Computed values

| crystal | space group | system | theory | remark | result | experiment |
|---|---|---|---|---|---|---|
| trigonal As₂Ga₆PSb₃ | No. 157 | on the lattice of Al6As2PSb3 | SevenNet-l3i5 (machine-learned potential) | - | lowest optical phonon at the zone centre (negative if imaginary) 59.41 cm⁻¹ | - |
| Ruddlesden-Popper Ba2PbO4 | I4/mmm | - | PET-OMat-S (machine-learned potential) | - | lowest optical phonon at the zone centre (negative if imaginary) 59.41 cm⁻¹ | - |
| orthorhombic AuPb₄ | No. 68 | +1.8% shear strain between [100] and [001] | PBEsol | doubtful | energy relative to the unstrained cell 0.354 meV/atom | - |
| Lu | P63/mmc | - | SCAN | - | density of states within about 0.2 eV of the Fermi level 1.560 states/eV per atom; mean Fermi velocity 3.243 10⁵ m/s | - |
| TiTaC | P3m1 | - | PET-OMat-S (machine-learned potential) | - | lowest optical phonon at the zone centre (negative if imaginary) 189.8 cm⁻¹ | - |
| CsKBrI | P4mm | - | PBEsol | - | theoretical smallest direct gap 3.961 eV | - |
| trigonal S₄Se₄Sn₃Zr | No. 156 | +2.4% biaxial strain in the (0001) plane | optB86b-vdW | - | hole mass (harmonic mean over directions) 0.279 m_e | - |
| 8H-zinc sulphide | - | -1% biaxial strain in the (10-10) plane | Stillinger-Weber (force field) | - | energy relative to the unstrained cell 1.294 meV/atom; mean in-plane stress, positive in tension -1.100 GPa | - |
| tetragonal strontium nickel molybdate (Sr₂NiMoO₆) | No. 87 | +2% uniaxial strain along [100] | PBEsol | doubtful | hole mass (harmonic mean over directions) 0.680 m_e | - |
| rhombohedral Al₂BiLaO₆ | No. 155 | +1% biaxial strain in the (0001) plane | PBEsol | - | lattice constant a 5.423 Å; lattice constant c 12.95 Å; density 7.518 g/cm³; mean distance to the nearest neighbour 2.022 Å; shortest distance from O to its first shell of neighbours 1.917 Å; longest distance from O to its first shell of neighbours 1.930 Å | - |
| cubic perovskite SZO | - | - | WC | - | theoretical band gap 3.30 eV | - |
| orthorhombic HfN₄Nb₃ | No. 44 | - | PET-OMat-S (machine-learned potential) | - | lowest optical phonon at the zone centre (negative if imaginary) 147.6 cm⁻¹ | - |
| Sn11Si | Cm | - | GFN1-xTB (tight binding) | - | volume 33.1 Å³/atom | - |
| hexagonal tin carbide (SnC) | No. 186 | - | HSE06@PBE | - | theoretical band gap 1.60 eV | - |
| CsCl-type TlBr | Pm-3m | - | PBEsol | - | volume 29.8 Å³/atom | volume 31.52 Å³/atom (diffraction) |
| cubic ordered Sn₀.₁₂₅Si₀.₈₇₅ | No. 215 | -1% biaxial strain in the (001) plane | PBE | - | lowest optical phonon at the zone centre (negative if imaginary) 92.57 cm⁻¹ | - |
| anhydrite (CaSO4) | Cmcm | -0.8% uniaxial strain along [100] | r2SCAN | doubtful | hole mass (harmonic mean over directions) 3.423 m_e | - |
| tetragonal BaO2 | I4/mmm | +0.8% biaxial strain in the (100) plane | PBEsol | - | static dielectric constant 16.5 | unstrained BaO2 (C11, I4/mmm): static permittivity 10.7 (at 2 MHz) |
| chalcopyrite MgSiN2 | I-42d | - | GLLB-SC | - | theoretical band gap 6.50 eV | MgSiN2 (wurtzite-type superstructure, orthorhombic, Pna21): band gap 5.6 eV (powder, X-ray absorption and emission spectroscopy) |
| rhombohedral Ga₂InN₃ | No. 146 | -1.2% biaxial strain in the (0001) plane | PBE | - | lattice constant a 5.717 Å; lattice constant c 16.42 Å; density 6.352 g/cm³; mean distance to the nearest neighbour 1.988 Å; shortest distance from Ga to its first shell of neighbours 1.930 Å; longest distance from Ga to its first shell of neighbours 2.047 Å | - |
| orthorhombic AlAsIrPt | No. 31 | - | MACE-MPA-0 (machine-learned potential) | without LO-TO splitting | highest zone-center phonon frequency 301 cm-1 | - |
| monoclinic ordered CdCuS₁.₅Se₀.₅ | No. 8 | - | PBEsol | - | density of states within about 0.2 eV of the Fermi level 0.515 states/eV per atom | - |
| cubic In₂Ni | No. 225 | - | AM05 | - | formation energy -0.02 eV/atom | - |
| pyrochlore silver tantalate | - | +1.2% biaxial strain in the (110) plane | MACE-MPA-0 (machine-learned potential) | - | energy relative to the unstrained cell 3.066 meV/atom; mean in-plane stress, positive in tension 2.777 GPa | - |